DFT results

| crystal | space group | system | expt. | theory | remark | result |
|---|---|---|---|---|---|---|
| C10H8N2S2 | P21/c, monoclinic | at 3 GPa | - | HSE06+D3 | - | calculated VBM–CBM gap 3.37 eV |
| Y6ScGaN8 | P2/m, monoclinic | - | - | revTPSS | - | lowest photon energy hν with α ≥ 10 μm⁻¹ 1.342 eV; reflectivity R(λ = 589 nm) 30.02 %; refractive index n (λ = 589 nm) 3.100; k (589 nm) 0.954; refractive index n (λ = 193 nm) 2.459; k (193 nm) 1.489 |
| Nb5MnPt4 | P4/mmm, tetragonal | - | - | r²SCAN | doubtful | density of states within about 0.2 eV of the Fermi energy 0.804 states/eV per atom |
| CuCdZn2O4 | P3m1, trigonal | - | - | GGA-PBEsol | - | density of states within about 0.2 eV of the Fermi energy 0.520 states/eV per atom; electron spin polarization in an energy window around EF -24.84 %; largest atomic spin magnetic moment 0.151 μB |
| GaAl4PAs4 | R3m, rhombohedral | +3.38% shear strain between [1-100] and [11-20] | - | GFN1-xTB (tight binding) | - | strain energy 2.669 meV/atom; shear stress σs 1.151 GPa |
| AuNiAl2 | P3m1, trigonal | - | - | GGA-PBEsol | doubtful | average Fermi velocity 5.916 10⁵ m/s |
| orthorhombic indium(II) sulfide | - | - | electron mass = 0.4 m_e (orthorhombic) | GGA-PBEsol | - | me* 0.24 m0 |
| WCo3CuAl3 | P4mm, tetragonal | - | - | GGA-PBEsol | - | density of states within about 0.2 eV of the Fermi energy 0.898 states/eV per atom; electron spin polarization in an energy window around EF -39.98 %; largest atomic spin magnetic moment 1.657 μB |
| CaWSe4 | P2/c | - | - | LDA | doubtful: it includes the strain energy of another functional's geometry | E_f -0.69 eV per atom |
| C4H6N2S2Sn | Pmmn, orthorhombic | at 2 GPa | C4H6N2S2Sn (Pmmn) at ambient pressure: volume = 13.92 Å³/atom (174 K, diffraction) | SevenNet-0+D3(BJ) (machine-learned potential) | - | average volume per atom 11.8 Å³ per atom |
| Co2TaAl | P4/mmm, tetragonal | on the lattice of Ti2TaAl | - | GGA-PBEsol | - | K0 49 GPa |
| V6SnSb | Pm-3 | - | - | GGA-PBEsol | - | average volume per atom 14.6 Å³ per atom |
| Au3Cu7 | C2/m | - | - | r²SCAN | - | density of states within about 0.2 eV of the Fermi energy 0.271 states/eV per atom |
| chromium diboride | Cmmm, orthorhombic | spins parallel | CrB2 (hexagonal C32 (AlB2-type), P6/mmm): ordered moment = 0.5 μB (single crystal, for Cr, neutron scattering) | PBEsol+SOC | - | largest atomic spin magnetic moment 0.729 μB; largest single-atom μ_orb (magnitude) 0.014 μB |
| GaMnIr2 | P4/mmm, tetragonal | - | - | GGA-PBEsol | - | average volume per atom 13.6 Å³ per atom |
| CaGeTe2O8 | R-3m | - | - | GGA-PBEsol | - | average volume per atom 14.1 Å³ per atom |
| TaMoIr6 | P-6m2 | - | - | OFR2 | doubtful: it includes the strain energy of another functional's geometry | E_f -0.53 eV per atom |
| Cs2Rb2HgSb2 | R-3m, rhombohedral | - | - | GGA-PBEsol | - | average volume per atom 50.7 Å³ per atom |
| CrRh | Pmma, orthorhombic | - | - | MACE-MPA-0 (machine-learned potential) | - | average volume per atom 13.1 Å³ per atom |
| TaInF3 | Pm-3m, cubic | - | - | r²SCAN | doubtful: a missing or small moment may come from starting with too little spin, or none | reflectivity R(λ = 589 nm) 67.52 %; refractive index n (λ = 589 nm) 0.479; k (589 nm) 1.926; refractive index n (λ = 193 nm) 1.139; k (193 nm) 0.581 |
| Ti2Ta2Nb2C3 | C2/m | +0.75% uniaxial strain along [100] | - | GGA-PBEsol | - | average volume per atom 13.4 Å³ per atom |
| Li2AgCl | Cmcm, orthorhombic | - | - | GGA-PBEsol | - | crystallographic density Dx 3.784 g cm⁻³; avg. NN distance rNN 2.470 Å; lattice parameter a 3.420 Å; b lattice parameter 22.62 Å; cell length c 3.566 Å; Li-site bond distance averaged over the first neighbor shell 2.688 Å |
| Ti4IrNi3 | R-3m, rhombohedral | - | - | optB88-vdW | - | density of states within about 0.2 eV of the Fermi energy 1.271 states/eV per atom |
| Co7Ni2Cu | P3m1 | -3.6% uniaxial strain along [0001] | - | r²SCAN | - | lattice parameter a 2.494 Å; cell length c 19.56 Å; crystallographic density Dx 9.350 g cm⁻³; avg. NN distance rNN 2.408 Å; shortest bond length from Ni to its first coordination sphere 2.422 Å; d_max from Ni to its first coordination shell 2.494 Å |
| Au4CuZnGa2 | P4/mmm, tetragonal | - | - | GGA-PBEsol | - | E_f -0.16 eV per atom |
| PbMg2Se2Te | Immm | - | - | mTASK | - | me* 0.15 m0 |
| Hf3Pt | Pm-3n, cubic | - | - | HSE06 | - | density of states within about 0.2 eV of the Fermi energy 0.692 states/eV per atom |
| Rh4CuNiAl6 | C2/m, monoclinic | - | - | GGA-PBEsol | - | density of states within about 0.4 eV of the Fermi energy 0.393 states/eV per atom; GH 68.95 GPa; isotropic Young's modulus in the Voigt–Reuss–Hill (VRH) scheme 184.3 GPa; νH 0.337; longitudinal sound speed in the polycrystalline material 6.132 km/s; vt (polycrystal) 3.044 km/s |
| In5As3S3 | Pmm2 | - | - | GGA-PBEsol | doubtful: the gap is so narrow that the bands may be inverted | me* 0.06 m0 |
| Hf5Ru3 | P4/mmm | on the lattice of Ti5Ru3 | - | HSE06 | - | calculated VBM–CBM gap 0.00 eV |
| CuGaTe2 | Pm | +1.6% biaxial strain in the (001) plane, other dimensions held | - | rev-vdW-DF2 | - | density of states within about 0.2 eV of the Fermi energy 0.060 states/eV per atom; strain energy 3.436 meV/atom; half-trace of the in-plane stress tensor (compression negative) 1.320 GPa |
| Ag2ZnAsSeS3 | P1, triclinic | - | - | HSE06 | doubtful: the cells may differ in a second way, such as a distortion that only some of them made, so their differences needn't come from the stated change | calculated VBM–CBM gap 0.00 eV |